Relaxed structures from a DFT study of Ru on Hf's site in HfS2 (P-3m1)

They can include metastable forms and reference structures, such as a clean host or a free molecule. Learned potentials proposed many of the starting structures, and made any amorphous part.

A periodic cell (Hf17RuS36, charge -2), relaxed in r2SCAN+rVV10:
54
Lattice="10.8913 0 0 5.4457 9.4321 0 0 0 11.7602" pbc="T T T"
Hf 7.377 0.008 0.002
Hf 9.131 3.062 0
Hf 3.696 6.388 0.002
Hf 7.209 6.386 0.004
Ru 5.465 9.42 0.003
Hf 8.961 9.431 0.004
Hf 10.898 6.297 0.081
S 10.891 2.018 1.439
S 3.629 2.099 1.425
S 7.269 2.1 1.427
S 5.449 5.245 1.43
S 9.068 5.233 1.418
S 12.725 5.23 1.415
S 10.896 8.408 1.419
S 14.597 8.424 1.443
S 7.207 8.415 1.455
S 1.817 1.047 4.448
S 9.076 1.046 4.447
S 5.448 1.052 4.448
S 7.258 4.189 4.449
S 10.892 4.187 4.443
S 5.446 7.334 4.449
S 9.075 7.338 4.442
S 12.711 7.338 4.441
S 3.636 4.19 4.45
Hf 3.63 0.002 5.878
Hf 7.263 0 5.877
Hf 1.818 3.139 5.877
Hf 5.446 3.142 5.889
Hf 9.074 3.139 5.878
Hf 3.633 6.289 5.879
Hf 7.26 6.288 5.877
Hf 10.894 6.289 5.867
Hf 5.446 9.431 5.878
S 3.631 2.094 7.317
S 7.26 2.092 7.317
S 10.892 2.097 7.305
S 5.446 5.24 7.316
S 9.079 5.24 7.304
S 12.705 5.238 7.305
S 7.264 8.382 7.306
S 10.891 8.381 7.306
S 14.52 8.382 7.307
S 1.756 1.009 10.315
S 5.453 1.03 10.347
S 9.155 1.013 10.326
S 3.62 4.205 10.346
S 7.277 4.202 10.349
S 10.894 4.196 10.332
S 9.075 7.341 10.338
S 12.713 7.34 10.34
S 5.456 7.405 10.314
Hf 5.444 3.142 11.685
Hf 12.647 3.05 11.759

A periodic cell (Hf35RuS72, charge +1, atomic moments summing to 2.6 μB), relaxed in r2SCAN+rVV10:
108
Lattice="10.8913 -6.2881 -5.8801 0 12.5762 -5.8801 10.8913 6.2881 5.8801" pbc="T T T"
Ru 10.894 6.297 -11.661
S 10.894 -2.121 -7.309
S 9.082 1.04 -7.311
S 12.706 1.04 -7.31
S 7.266 4.197 -7.317
S 10.894 4.199 -7.316
S 14.522 4.197 -7.317
S 5.44 7.349 -7.309
S 9.081 7.338 -7.316
S 12.707 7.338 -7.316
S 16.347 7.349 -7.31
S 3.609 10.497 -7.307
S 7.251 10.486 -7.31
S 10.894 10.479 -7.317
S 14.536 10.485 -7.31
S 18.178 10.497 -7.308
Hf 7.268 0 -5.875
Hf 10.894 -0.007 -5.876
Hf 14.52 0 -5.875
Hf 5.447 3.147 -5.883
Hf 9.079 3.144 -5.882
Hf 12.708 3.144 -5.882
Hf 3.631 6.298 -5.875
Hf 7.261 6.294 -5.881
Hf 10.894 6.292 -5.87
Hf 14.527 6.294 -5.881
Hf 18.156 6.299 -5.876
Hf 5.439 9.44 -5.874
Hf 9.075 9.436 -5.881
Hf 12.713 9.436 -5.881
Hf 16.349 9.44 -5.874
Hf 7.257 12.577 -5.876
Hf 14.53 12.577 -5.877
S 10.894 -4.297 -4.462
S 1.723 11.587 -4.459
S 20.065 11.587 -4.46
S 9.087 -1.077 -4.445
S 12.7 -1.077 -4.445
S 7.265 2.094 -4.448
S 10.894 2.092 -4.449
S 14.522 2.094 -4.448
S 5.445 5.247 -4.448
S 9.075 5.241 -4.448
S 12.713 5.242 -4.448
S 16.343 5.247 -4.448
S 3.61 8.41 -4.443
S 7.257 8.391 -4.448
S 10.894 8.392 -4.447
S 14.531 8.391 -4.448
S 18.177 8.41 -4.444
S 5.418 11.541 -4.443
S 9.073 11.533 -4.448
S 12.714 11.533 -4.448
S 16.37 11.541 -4.443
S 1.703 0.985 -1.38
S 5.421 1.048 -1.433
S 9.069 1.049 -1.431
S 12.719 1.049 -1.431
S 16.367 1.048 -1.433
S 20.085 0.984 -1.38
S 3.617 4.172 -1.433
S 7.253 4.189 -1.43
S 10.893 4.192 -1.434
S 14.535 4.189 -1.43
S 18.17 4.173 -1.434
S 5.442 7.332 -1.43
S 9.076 7.341 -1.434
S 12.711 7.341 -1.434
S 16.346 7.332 -1.431
S 7.267 10.493 -1.43
S 10.894 10.495 -1.43
S 14.521 10.493 -1.43
S 9.09 13.652 -1.433
S 12.697 13.652 -1.432
S 10.894 16.904 -1.378
Hf 3.619 0.013 -0.007
Hf 10.894 0.005 -0.003
Hf 18.168 0.013 -0.008
Hf 1.822 3.131 -0.011
Hf 5.448 3.146 0.011
Hf 9.078 3.148 0.002
Hf 12.71 3.148 0.001
Hf 16.339 3.146 0.01
Hf 19.965 3.131 -0.012
Hf 7.264 6.29 0.002
Hf 10.893 6.291 -0.004
Hf 14.523 6.29 0.001
Hf 5.45 9.435 -0.003
Hf 9.08 9.435 0.001
Hf 12.707 9.435 0.002
Hf 10.893 12.58 0.011
Hf 9.095 15.732 -0.009
Hf 12.692 15.732 -0.008
S 3.613 2.089 1.44
S 7.256 2.097 1.437
S 10.894 2.1 1.435
S 14.531 2.097 1.436
S 18.174 2.088 1.439
S 5.443 5.238 1.437
S 9.079 5.243 1.434
S 12.708 5.244 1.434
S 16.345 5.238 1.436
S 7.264 8.387 1.436
S 10.894 8.386 1.434
S 14.523 8.387 1.436
S 9.08 11.538 1.437
S 12.707 11.538 1.437
S 10.893 14.697 1.44

A periodic cell (Hf35RuS72, charge -2), relaxed in r2SCAN+rVV10:
108
Lattice="10.8913 -6.2881 -5.8801 0 12.5762 -5.8801 10.8913 6.2881 5.8801" pbc="T T T"
S 10.889 -2.129 -7.316
S 9.085 1.034 -7.301
S 12.694 1.034 -7.301
S 7.261 4.195 -7.303
S 10.889 4.188 -7.296
S 14.517 4.194 -7.302
S 9.07 7.339 -7.295
S 12.708 7.339 -7.294
S 5.436 7.354 -7.299
S 16.343 7.353 -7.299
S 3.598 10.498 -7.315
S 7.24 10.478 -7.3
S 10.889 10.477 -7.302
S 14.537 10.479 -7.3
S 18.177 10.497 -7.318
Hf 9.158 -3.289 -5.875
Hf 12.619 -3.296 -5.875
Hf 10.89 -0.055 -5.852
Hf 14.49 -0.053 -5.877
Hf 7.288 -0.049 -5.875
Hf 5.443 3.146 -5.876
Hf 9.072 3.128 -5.87
Hf 12.705 3.127 -5.869
Hf 16.334 3.143 -5.875
Hf 3.599 6.34 -5.875
Hf 7.244 6.295 -5.869
Hf 10.888 6.288 -5.87
Hf 14.534 6.295 -5.868
Hf 18.18 6.337 -5.876
Hf 9.06 9.441 -5.868
Hf 12.717 9.441 -5.868
Hf 5.395 9.461 -5.851
Hf 16.382 9.46 -5.853
Hf 1.726 9.583 -5.875
Hf 20.048 9.579 -5.876
Ru 0.02 12.577 -5.876
Hf 3.457 12.578 -5.875
Hf 7.201 12.576 -5.876
Hf 10.887 12.576 -5.875
Hf 14.573 12.577 -5.875
Hf 18.314 12.575 -5.875
S 18.18 8.406 -4.45
S 10.891 -4.28 -4.402
S 9.08 -1.086 -4.449
S 12.699 -1.086 -4.45
S 7.258 2.085 -4.45
S 10.889 2.082 -4.442
S 14.519 2.085 -4.45
S 5.434 5.245 -4.449
S 9.07 5.237 -4.443
S 12.707 5.238 -4.443
S 16.345 5.245 -4.45
S 3.598 8.407 -4.449
S 7.245 8.391 -4.441
S 10.889 8.387 -4.442
S 14.533 8.391 -4.441
S 5.41 11.543 -4.449
S 9.065 11.533 -4.448
S 12.713 11.534 -4.448
S 16.369 11.543 -4.449
S 1.741 11.572 -4.398
S 20.051 11.576 -4.41
S 1.74 1.004 -1.474
S 20.05 1.001 -1.46
S 10.89 16.857 -1.469
S 5.411 1.034 -1.423
S 9.066 1.044 -1.423
S 12.713 1.043 -1.422
S 16.371 1.034 -1.421
S 3.599 4.17 -1.422
S 7.244 4.185 -1.429
S 10.889 4.189 -1.428
S 14.532 4.186 -1.43
S 18.18 4.169 -1.42
S 5.434 7.332 -1.421
S 9.07 7.339 -1.427
S 12.708 7.339 -1.428
S 16.345 7.332 -1.421
S 7.259 10.491 -1.421
S 10.889 10.496 -1.428
S 14.519 10.492 -1.421
S 9.08 13.663 -1.422
S 12.699 13.662 -1.421
Hf 5.394 3.115 -0.019
Hf 9.059 3.135 -0.003
Hf 12.717 3.135 -0.003
Hf 16.38 3.118 -0.017
Hf 7.243 6.28 -0.002
Hf 10.889 6.288 -0.001
Hf 14.534 6.282 -0.002
Hf 9.073 9.449 -0.001
Hf 12.705 9.449 -0.002
Hf 10.89 12.632 -0.018
S 3.599 2.079 1.448
S 7.239 2.098 1.429
S 10.889 2.099 1.432
S 14.537 2.098 1.43
S 18.177 2.079 1.445
S 5.435 5.222 1.429
S 9.07 5.238 1.425
S 12.708 5.237 1.424
S 16.342 5.224 1.429
S 7.261 8.382 1.433
S 10.889 8.388 1.426
S 14.517 8.383 1.432
S 9.085 11.543 1.43
S 12.694 11.543 1.43
S 10.887 14.706 1.446

A periodic cell (Hf17RuS36, charge +2), relaxed in HSE06 with forces of up to 0.19 eV/Å left:
54
Lattice="10.8913 0 0 5.4457 9.4321 0 0 0 11.7602" pbc="T T T"
Hf 9.099 9.427 0.038
Hf 5.436 3.122 0.096
Hf 10.896 6.29 0.054
Ru 10.972 0.169 0.417
S 9.064 5.222 1.446
S 14.64 8.437 1.41
S 3.598 2.087 1.483
S 7.297 2.081 1.464
S 5.446 5.238 1.465
S 12.729 5.222 1.454
S 7.16 8.429 1.491
S 10.916 8.393 1.469
S 10.871 2.02 1.56
S 1.79 1.036 4.405
S 9.088 1.038 4.41
S 5.442 1.055 4.421
S 3.633 4.186 4.431
S 7.249 4.185 4.431
S 10.889 4.17 4.392
S 5.442 7.341 4.426
S 9.048 7.343 4.391
S 12.728 7.343 4.393
Hf 3.633 -0.001 5.848
Hf 7.251 0.001 5.849
Hf 10.885 6.285 5.799
Hf 5.441 3.139 5.873
Hf 9.071 3.142 5.855
Hf 12.703 3.146 5.855
Hf 3.628 6.284 5.862
Hf 7.255 6.282 5.863
Hf 16.328 9.423 5.893
S 3.607 2.081 7.297
S 7.269 2.086 7.3
S 10.889 2.101 7.296
S 5.442 5.243 7.309
S 9.094 5.248 7.273
S 12.678 5.248 7.272
S 7.271 8.384 7.298
S 10.886 8.363 7.263
S 14.503 8.382 7.299
S 3.645 4.149 10.333
S 7.228 4.177 10.328
S 5.433 1.055 10.355
S 10.899 4.169 10.366
S 9.069 7.342 10.378
S 12.721 7.332 10.361
S 1.625 0.925 10.521
S 9.284 0.969 10.506
S 5.469 7.529 10.495
Hf 7.278 0.015 11.748
Hf 9.022 3.175 11.722
Hf 3.678 6.293 11.745
Hf 1.855 3.179 11.751
Hf 7.234 6.28 11.755

A periodic cell (Hf17RuS36, charge +1, net moment 3 μB), relaxed in HSE06 with forces of up to 0.13 eV/Å left:
54
Lattice="10.8913 0 0 5.4457 9.4321 0 0 0 11.7602" pbc="T T T"
Hf 5.448 3.144 0.021
Hf 10.899 6.291 0.01
Ru 10.894 0.013 0.104
S 10.893 1.976 1.408
S 3.62 2.091 1.436
S 7.282 2.088 1.431
S 9.073 5.234 1.43
S 12.721 5.236 1.429
S 5.448 5.256 1.432
S 7.162 8.444 1.413
S 10.898 8.392 1.434
S 14.625 8.44 1.408
S 1.812 1.046 4.432
S 9.083 1.046 4.433
S 5.446 1.052 4.446
S 3.634 4.189 4.445
S 7.259 4.19 4.445
S 10.893 4.182 4.422
S 5.447 7.34 4.435
S 9.07 7.338 4.424
S 12.715 7.338 4.426
Hf 0.002 -0.001 5.881
Hf 5.446 3.144 5.889
Hf 9.081 3.143 5.872
Hf 12.704 3.143 5.873
Hf 3.631 6.288 5.875
Hf 7.262 6.29 5.874
Hf 10.891 6.285 5.852
Hf 9.073 9.43 5.872
Hf 12.711 9.43 5.873
S 3.622 2.09 7.316
S 7.271 2.092 7.316
S 10.892 2.094 7.314
S 5.448 5.249 7.319
S 9.083 5.242 7.302
S 12.701 5.242 7.303
S 7.261 8.383 7.314
S 10.892 8.375 7.299
S 14.524 8.383 7.313
S 5.448 1.053 10.327
S 3.639 4.187 10.322
S 7.26 4.191 10.322
S 10.9 4.182 10.333
S 9.072 7.345 10.337
S 12.722 7.343 10.332
S 1.695 0.974 10.393
S 9.21 0.977 10.391
S 5.454 7.484 10.392
Hf 1.826 3.141 11.746
Hf 9.075 3.144 11.74
Hf 3.648 6.295 11.748
Hf 3.629 0.005 11.756
Hf 7.27 0.007 11.751
Hf 7.256 6.295 11.751

A periodic cell (Hf17RuS36, net moment 2 μB), relaxed in HSE06 with forces of up to 0.11 eV/Å left:
54
Lattice="10.8913 0 0 5.4457 9.4321 0 0 0 11.7602" pbc="T T T"
Ru 0.01 0.016 0.023
Hf 7.31 0.009 0.002
Hf 3.657 6.319 0.033
Hf 7.26 6.316 0.029
Hf 10.9 6.301 0.031
S 10.898 1.968 1.371
S 3.618 2.098 1.416
S 7.282 2.106 1.422
S 5.456 5.233 1.436
S 9.082 5.221 1.429
S 12.711 5.221 1.429
S 7.178 8.435 1.411
S 10.896 8.399 1.424
S 14.612 8.434 1.405
S 1.816 1.048 4.449
S 9.075 1.048 4.448
S 3.637 4.19 4.448
S 7.255 4.189 4.447
S 10.891 4.186 4.438
S 9.071 7.335 4.444
S 12.713 7.336 4.441
S 5.447 1.055 4.451
S 5.445 7.33 4.451
Hf 1.817 3.148 5.876
Hf 5.445 3.146 5.888
Hf 9.074 3.146 5.875
Hf 3.631 6.283 5.88
Hf 7.259 6.282 5.88
Hf 10.894 6.285 5.866
Hf 5.444 9.428 5.879
Hf 9.079 9.431 5.877
Hf 12.706 9.429 5.878
S 3.627 2.093 7.313
S 7.264 2.092 7.312
S 10.892 2.098 7.301
S 5.444 5.242 7.319
S 9.082 5.242 7.305
S 12.702 5.241 7.307
S 7.263 8.381 7.307
S 10.892 8.375 7.304
S 14.519 8.38 7.309
S 5.45 1.039 10.342
S 3.64 4.205 10.331
S 7.263 4.208 10.331
S 10.894 4.204 10.327
S 9.072 7.331 10.343
S 1.726 0.996 10.364
S 9.175 1 10.359
S 12.727 7.337 10.35
S 5.453 7.459 10.394
Hf 1.812 3.132 11.719
Hf 5.444 3.134 11.747
Hf 9.078 3.125 11.721
Hf 9.035 9.429 11.759

A periodic cell (Hf17RuS36, charge -1, net moment 1 μB), relaxed in HSE06:
54
Lattice="10.8913 0 0 5.4457 9.4321 0 0 0 11.7602" pbc="T T T"
Hf 3.675 6.337 0.024
Hf 10.92 6.296 0.045
Hf 12.807 9.423 0.023
S 10.88 2.001 1.395
S 3.623 2.076 1.407
S 7.263 2.098 1.425
S 5.46 5.22 1.426
S 9.08 5.232 1.424
S 12.721 5.212 1.413
S 7.181 8.411 1.392
S 10.89 8.402 1.413
S 14.605 8.415 1.431
S 1.821 1.046 4.447
S 9.078 1.046 4.448
S 5.454 1.052 4.447
S 3.641 4.188 4.447
S 7.262 4.185 4.446
S 10.897 4.186 4.443
S 5.45 7.331 4.449
S 9.078 7.334 4.444
S 12.717 7.335 4.442
Hf 3.639 0 5.876
Hf 1.824 3.142 5.876
Hf 5.45 3.142 5.885
Hf 9.079 3.141 5.876
Hf 3.637 6.283 5.877
Hf 7.263 6.28 5.876
Hf 10.9 6.285 5.869
Hf 5.449 9.429 5.876
Hf 12.711 9.429 5.877
S 3.635 2.093 7.312
S 7.266 2.091 7.312
S 10.898 2.096 7.302
S 5.449 5.238 7.315
S 9.086 5.239 7.303
S 12.71 5.237 7.306
S 7.269 8.379 7.3
S 10.896 8.377 7.305
S 14.525 8.379 7.306
S 1.756 0.999 10.314
S 5.465 1.017 10.341
S 3.624 4.202 10.341
S 7.269 4.189 10.325
S 10.888 4.196 10.331
S 9.085 7.313 10.327
S 12.729 7.335 10.342
S 9.173 1.01 10.361
S 5.463 7.424 10.367
Hf 1.771 3.052 11.73
Hf 5.433 3.12 11.707
Hf 9.001 9.415 11.729
Ru 0.011 0 11.758
Hf 9.096 3.11 11.756
Hf 7.244 6.313 11.755

A periodic cell (Hf17RuS36, charge -2), relaxed in HSE06 with forces of up to 0.12 eV/Å left:
54
Lattice="10.8913 0 0 5.4457 9.4321 0 0 0 11.7602" pbc="T T T"
Ru 10.823 0.142 0.003
Hf 1.744 3.015 0.007
Hf 9.169 2.994 0.001
Hf 7.252 6.318 0
Hf 3.704 6.37 0.006
Hf 10.91 6.284 0.076
S 3.631 2.075 1.416
S 7.271 2.085 1.415
S 5.461 5.22 1.424
S 9.069 5.228 1.418
S 12.731 5.234 1.418
S 7.138 8.449 1.377
S 10.889 8.415 1.398
S 14.595 8.449 1.438
S 10.888 2.073 1.504
S 10.896 4.192 4.449
S 5.451 7.337 4.449
S 9.076 7.337 4.447
S 12.715 7.335 4.446
S 1.821 1.046 4.452
S 9.079 1.047 4.454
S 5.451 1.053 4.454
S 3.636 4.192 4.453
S 7.263 4.191 4.454
Hf 1.819 3.14 5.88
Hf 5.448 3.146 5.888
Hf 9.081 3.141 5.881
Hf 3.639 6.289 5.88
Hf 7.262 6.288 5.88
Hf 10.896 6.29 5.871
Hf 5.451 9.429 5.88
Hf 9.08 9.43 5.882
Hf 12.712 9.428 5.879
S 3.634 2.094 7.314
S 7.264 2.093 7.31
S 10.896 2.095 7.307
S 5.449 5.242 7.317
S 9.081 5.243 7.305
S 12.71 5.241 7.304
S 7.266 8.382 7.309
S 10.895 8.381 7.309
S 14.526 8.382 7.308
S 1.731 1.023 10.319
S 5.441 1.015 10.341
S 9.109 1.039 10.265
S 7.277 4.198 10.348
S 10.899 4.185 10.34
S 9.093 7.313 10.323
S 12.717 7.323 10.338
S 3.609 4.212 10.363
S 5.457 7.478 10.397
Hf 5.441 3.118 11.681
Hf 8.963 9.4 11.753
Hf 12.852 9.424 11.751

A periodic cell (Hf17RuS36, charge +2, net moment 2 μB), relaxed in HSE06:
54
Lattice="10.8913 0 0 5.4457 9.4321 0 0 0 11.7602" pbc="T T T"
Hf 3.638 0.012 0.009
Hf 7.276 0.015 0.005
Hf 1.838 3.14 0
Hf 3.657 6.292 0
Hf 10.898 6.29 0.042
Hf 5.454 3.148 0.063
Ru 0.016 0.016 0.211
S 10.898 1.973 1.449
S 9.066 5.229 1.446
S 12.73 5.234 1.449
S 14.633 8.443 1.444
S 3.625 2.089 1.462
S 7.286 2.087 1.459
S 5.453 5.262 1.459
S 7.165 8.445 1.45
S 10.903 8.401 1.453
S 1.811 1.045 4.41
S 9.078 1.045 4.411
S 5.441 1.051 4.413
S 3.632 4.187 4.412
S 7.253 4.189 4.412
S 10.89 4.18 4.393
S 5.444 7.338 4.414
S 9.067 7.34 4.394
S 12.711 7.339 4.396
Hf 9.072 3.146 5.844
Hf 12.704 3.144 5.846
Hf 7.263 6.285 5.846
Hf 10.887 6.286 5.819
Hf 14.515 6.282 5.846
Hf 9.073 9.43 5.845
Hf 12.7 9.431 5.845
Hf 10.89 0 5.861
Hf 5.442 3.142 5.856
S 3.621 2.091 7.286
S 7.263 2.093 7.285
S 10.886 2.102 7.283
S 5.443 5.247 7.285
S 9.084 5.243 7.273
S 12.69 5.242 7.272
S 7.261 8.381 7.283
S 10.886 8.373 7.271
S 14.515 8.383 7.28
S 3.645 4.183 10.348
S 7.261 4.188 10.344
S 1.685 0.967 10.434
S 9.228 0.968 10.434
S 5.451 1.058 10.353
S 10.903 4.175 10.361
S 9.072 7.347 10.361
S 12.725 7.343 10.36
S 5.457 7.498 10.432
Hf 9.068 3.139 11.752
Hf 7.253 6.292 11.757

A periodic cell (Hf17RuS36, charge +2), relaxed in DD-RSH-CAM with forces of up to 0.26 eV/Å left:
54
Lattice="10.8913 0 0 5.4457 9.4321 0 0 0 11.7602" pbc="T T T"
Hf 7.231 6.292 0.004
Hf 10.895 6.288 0.043
Hf 9.093 9.429 0.044
Hf 5.444 3.123 0.101
Ru 10.966 0.203 0.429
S 9.066 5.22 1.448
S 12.733 5.212 1.446
S 14.65 8.436 1.394
S 3.601 2.09 1.485
S 7.305 2.076 1.465
S 5.442 5.236 1.467
S 7.153 8.439 1.495
S 10.922 8.396 1.465
S 10.872 2.033 1.582
S 1.79 1.037 4.401
S 9.086 1.04 4.41
S 5.44 1.054 4.423
S 3.632 4.185 4.43
S 7.249 4.186 4.426
S 10.887 4.169 4.392
S 5.442 7.338 4.428
S 9.046 7.341 4.386
S 12.725 7.339 4.389
Hf 10.883 6.285 5.801
Hf 9.074 9.426 5.85
Hf 12.699 9.43 5.85
Hf 5.445 3.143 5.877
Hf 9.064 3.142 5.857
Hf 12.702 3.144 5.857
Hf 7.255 6.279 5.866
Hf 14.518 6.284 5.864
Hf 16.328 9.424 5.894
S 3.612 2.079 7.3
S 7.266 2.082 7.308
S 10.885 2.102 7.3
S 5.441 5.244 7.317
S 9.094 5.247 7.281
S 12.677 5.246 7.277
S 7.267 8.38 7.304
S 10.884 8.364 7.268
S 14.507 8.38 7.305
S 3.645 4.141 10.326
S 7.234 4.186 10.33
S 12.722 7.33 10.348
S 5.428 1.053 10.355
S 10.904 4.164 10.358
S 9.067 7.348 10.376
S 1.606 0.907 10.519
S 9.291 0.977 10.497
S 5.475 7.528 10.49
Hf 7.285 0.013 11.736
Hf 1.857 3.169 11.741
Hf 9.024 3.175 11.719
Hf 3.682 6.291 11.732

A periodic cell (Hf17RuS36, charge +1, net moment 3 μB), relaxed in DD-RSH-CAM:
54
Lattice="10.8913 0 0 5.4457 9.4321 0 0 0 11.7602" pbc="T T T"
Hf 5.448 3.144 0.022
Hf 10.898 6.291 0.005
Ru 10.896 0.011 0.06
S 10.893 1.967 1.403
S 3.619 2.09 1.437
S 7.283 2.088 1.433
S 9.077 5.236 1.436
S 12.717 5.239 1.436
S 5.449 5.256 1.435
S 7.154 8.448 1.407
S 10.898 8.388 1.44
S 14.634 8.446 1.404
S 1.813 1.047 4.433
S 9.081 1.046 4.433
S 5.446 1.053 4.444
S 3.635 4.189 4.443
S 7.258 4.19 4.443
S 10.892 4.182 4.421
S 5.447 7.338 4.435
S 9.07 7.338 4.424
S 12.714 7.338 4.426
Hf 0.002 -0.001 5.88
Hf 5.447 3.144 5.891
Hf 9.08 3.144 5.874
Hf 12.704 3.144 5.875
Hf 3.631 6.288 5.876
Hf 7.263 6.289 5.876
Hf 10.891 6.285 5.855
Hf 9.074 9.429 5.874
Hf 12.71 9.43 5.875
S 3.623 2.09 7.321
S 7.271 2.092 7.321
S 10.892 2.094 7.317
S 5.448 5.249 7.324
S 9.083 5.242 7.308
S 12.701 5.242 7.307
S 7.261 8.383 7.318
S 10.892 8.375 7.305
S 14.524 8.383 7.317
S 5.448 1.052 10.326
S 3.637 4.188 10.323
S 7.262 4.192 10.322
S 10.899 4.184 10.329
S 9.072 7.344 10.333
S 12.721 7.342 10.329
S 1.701 0.978 10.383
S 9.204 0.979 10.38
S 5.454 7.476 10.381
Hf 9.078 3.147 11.746
Hf 3.633 0.001 11.759
Hf 7.266 0.004 11.756
Hf 1.822 3.147 11.751
Hf 3.643 6.294 11.754
Hf 7.261 6.293 11.756

A periodic cell (Hf17RuS36, net moment 2 μB), relaxed in DD-RSH-CAM with forces of up to 0.13 eV/Å left:
54
Lattice="10.8913 0 0 5.4457 9.4321 0 0 0 11.7602" pbc="T T T"
Ru 0.008 0.011 0.015
Hf 7.307 0.009 0.003
Hf 3.655 6.318 0.034
Hf 7.26 6.315 0.029
Hf 10.9 6.301 0.031
Hf 9.038 9.43 -0.001
S 10.899 1.963 1.371
S 3.622 2.099 1.419
S 7.28 2.106 1.425
S 5.457 5.233 1.441
S 9.082 5.221 1.434
S 12.712 5.221 1.434
S 7.175 8.439 1.41
S 10.896 8.401 1.43
S 14.614 8.438 1.406
S 1.816 1.048 4.446
S 9.074 1.047 4.445
S 5.447 1.054 4.447
S 3.636 4.19 4.444
S 7.255 4.188 4.444
S 10.892 4.186 4.435
S 5.445 7.331 4.447
S 9.071 7.335 4.44
S 12.713 7.336 4.437
Hf 3.633 -0.001 5.878
Hf 1.818 3.147 5.876
Hf 5.445 3.146 5.888
Hf 9.074 3.145 5.875
Hf 3.631 6.284 5.88
Hf 7.259 6.282 5.88
Hf 10.894 6.285 5.867
Hf 5.444 9.428 5.879
Hf 12.706 9.429 5.878
S 3.627 2.094 7.318
S 7.263 2.092 7.316
S 10.892 2.098 7.306
S 5.444 5.242 7.323
S 9.082 5.242 7.309
S 12.703 5.241 7.311
S 7.263 8.381 7.311
S 10.892 8.375 7.309
S 14.519 8.38 7.313
S 5.45 1.038 10.337
S 3.639 4.207 10.328
S 7.265 4.209 10.328
S 10.895 4.206 10.323
S 9.073 7.331 10.341
S 12.726 7.337 10.348
S 1.725 0.994 10.362
S 9.176 0.997 10.357
S 5.453 7.457 10.389
Hf 1.811 3.131 11.721
Hf 5.444 3.135 11.746
Hf 9.08 3.126 11.723

A periodic cell (Hf17RuS36, charge -1, net moment 1 μB), relaxed in DD-RSH-CAM:
54
Lattice="10.8913 0 0 5.4457 9.4321 0 0 0 11.7602" pbc="T T T"
Hf 3.673 6.332 0.019
Hf 10.916 6.295 0.049
Hf 12.8 9.424 0.018
S 10.885 2.005 1.392
S 3.63 2.081 1.41
S 7.261 2.097 1.426
S 5.458 5.219 1.427
S 9.078 5.231 1.428
S 12.723 5.214 1.421
S 7.187 8.411 1.391
S 10.891 8.403 1.421
S 14.604 8.415 1.423
S 1.821 1.045 4.444
S 9.078 1.045 4.444
S 5.454 1.052 4.443
S 3.64 4.188 4.443
S 7.261 4.184 4.443
S 10.897 4.186 4.441
S 5.449 7.332 4.444
S 9.078 7.335 4.442
S 12.718 7.335 4.438
Hf 3.639 0.001 5.876
Hf 1.825 3.141 5.876
Hf 5.449 3.141 5.884
Hf 9.079 3.139 5.876
Hf 3.637 6.283 5.877
Hf 7.262 6.281 5.876
Hf 10.901 6.286 5.869
Hf 5.449 9.429 5.875
Hf 12.711 9.429 5.877
S 3.635 2.093 7.317
S 7.265 2.091 7.315
S 10.898 2.096 7.306
S 5.449 5.237 7.317
S 9.086 5.239 7.306
S 12.71 5.237 7.309
S 7.269 8.38 7.304
S 10.896 8.378 7.309
S 14.525 8.379 7.309
S 1.754 0.999 10.324
S 5.463 1.017 10.334
S 3.624 4.201 10.334
S 7.272 4.19 10.321
S 10.891 4.198 10.33
S 9.087 7.314 10.325
S 12.722 7.332 10.339
S 9.166 1.008 10.362
S 5.459 7.418 10.367
Hf 1.776 3.06 11.735
Hf 5.437 3.122 11.704
Hf 9.008 9.415 11.735
Hf 9.096 3.107 11.756
Hf 7.243 6.314 11.755
Ru 5.455 9.429 11.757

A periodic cell (Hf17RuS36, charge -2), relaxed in DD-RSH-CAM with forces of up to 0.11 eV/Å left:
54
Lattice="10.8913 0 0 5.4457 9.4321 0 0 0 11.7602" pbc="T T T"
Hf 1.756 3.027 0.002
Hf 9.15 3.019 0.001
Hf 7.234 6.327 0
Hf 3.707 6.371 0.004
Hf 10.911 6.287 0.082
S 3.635 2.088 1.427
S 7.263 2.094 1.427
S 5.455 5.217 1.435
S 9.067 5.234 1.426
S 12.733 5.232 1.427
S 7.158 8.434 1.395
S 10.886 8.417 1.415
S 14.594 8.441 1.439
S 10.888 2.058 1.482
S 1.821 1.047 4.446
S 5.45 1.05 4.447
S 9.079 1.048 4.446
S 3.636 4.19 4.446
S 7.264 4.19 4.446
S 10.895 4.191 4.442
S 5.451 7.336 4.444
S 9.079 7.338 4.44
S 12.712 7.337 4.44
Hf 0.004 -0.001 5.88
Hf 3.633 -0.001 5.881
Hf 7.268 -0.001 5.88
Hf 1.818 3.141 5.88
Hf 5.449 3.144 5.887
Hf 9.082 3.141 5.881
Hf 3.636 6.288 5.879
Hf 7.265 6.288 5.879
Hf 10.896 6.287 5.873
S 3.633 2.095 7.32
S 7.266 2.095 7.319
S 10.896 2.096 7.314
S 5.45 5.242 7.32
S 9.081 5.241 7.314
S 12.71 5.24 7.313
S 7.265 8.383 7.316
S 10.896 8.381 7.313
S 14.526 8.381 7.314
S 1.738 1.017 10.309
S 5.442 1.02 10.329
S 9.118 1.032 10.282
S 3.613 4.211 10.346
S 7.274 4.197 10.335
S 10.896 4.193 10.334
S 9.084 7.321 10.33
S 12.718 7.328 10.336
S 5.458 7.455 10.364
Hf 5.442 3.12 11.678
Ru 10.848 0.094 11.759
Hf 8.964 9.414 11.757
Hf 12.835 9.428 11.758
